DFT results

| formula | space group | case | theory | remark | volume [Å³ per atom] | experimental value |
|---|---|---|---|---|---|---|
| TaNbW₂ | Pmmm | - | PBEsol | - | 16 | - |
| TaNbV | Imma | -1.5% equibiaxial strain in (001) | PET-OMat-S (machine-learned potential) | - | 17 | - |
| Sb | I4₁/amd | - | PBEsol | - | 28 | Sb (R-3m): volume = 29.99 Å³/atom (78 K, diffraction) |
| V₂TaTiC₄ | P2/c | - | GFN1-xTB (tight binding) | doubtful: it relaxed to a cell whose proportions differ from the given one's by over 8% | 8 | - |
| LuIn₂GaO₆ | R3 | - | MACE-MPA-0 (machine-learned potential) | - | 12 | - |
| Au₄Zn | R3̄m | +1.2% equibiaxial strain in (0001) | PBE | - | 18 | - |
| TaSi₄C₃Ge₂ | R3m | - | GFN1-xTB (tight binding) | - | 15 | - |
| Ga₂NAs | R3m | - | PBEsol | - | 17 | - |
| HfCoGa | P-62m | -3% biaxial strain in the (10-10) plane | PBEsol | - | 14 | - |
| rhombohedral BiAlO₃ | R3c | - | PBEsol | - | 11 | - |
| MgZnO₂ | P3m1 | +0.5% equibiaxial strain in (0001) | rigid-ion Morse (force field) | - | 12 | - |
| TiNbMo2N4 | Cm | at 1.5 GPa | PBEsol | - | 10 | - |
| In₃GaO₆ | R3̄ | R3̄ ordered phase, 50% dissimilar pairs | PBE | - | 12 | - |
| cubic Si₃N₄ | - | +1% equibiaxial strain in (001) | GFN1-xTB (tight binding) | - | 9 | unstrained Si3N4 (P63/m): volume = 10.40 Å³/atom (295 K, diffraction) |
| HfSiC₂ | P3m1 | - | PET-OMat-S (machine-learned potential) | - | 13 | - |
| GaScO₃ | R3c | - | PBEsol | - | 11 | - |
| CaZn₃O₄ | Pm | - | MACE-MPA-0 (machine-learned potential) | - | 14 | - |
| SnSi₅ | P3m1 | - | r²SCAN | - | 22 | - |
| Ta₂Si₃Ge | Amm2 | - | PBEsol | - | 15 | - |
| Zn₂NCl | R3m | -1% equibiaxial strain in (0001) | PBE+D3 | - | 17 | - |
| Sr2N | R-3m | - | PW91 | - | 30 | - |
| HfVTi2O8 | Cmm2 | - | SevenNet-0 (machine-learned potential) | - | 11 | - |
| TaNbO₄ | I4₁md | - | PET-OMat-S (machine-learned potential) | - | 12 | - |
| Ba₂OI₂ | Cmmm | - | MACE-MPA-0+D3(BJ) (machine-learned potential) | - | 35 | - |
| NaBiSn₂O₆ | P4mm | under an applied pressure of 1.5 GPa | MACE-MPA-0 (machine-learned potential) | - | 14 | - |
| Sb₄S₃Te₃ | C2/m | -2% equibiaxial strain in (001) | LDA | - | 28 | - |
| HfZrTi₂S₈ | Pm | - | MACE-MPA-0 (machine-learned potential) | - | 19 | - |
| SiSn | P3̄m1 | - | PET-MAD-S 1.6 (machine-learned potential) | - | 27 | - |
| TaNbMoSi6 | P2 | - | PBE | - | 14 | - |
| Rb2CuAsCl6 | P-3m1 | - | PET-OMat-S (machine-learned potential) | - | 28 | - |
| GaAlSe₃ | Cm | - | MACE-MPA-0 (machine-learned potential) | - | 23 | - |
| TiNi₃GeSi₃ | Pm | - | MACE-MPA-0 (machine-learned potential) | - | 13 | - |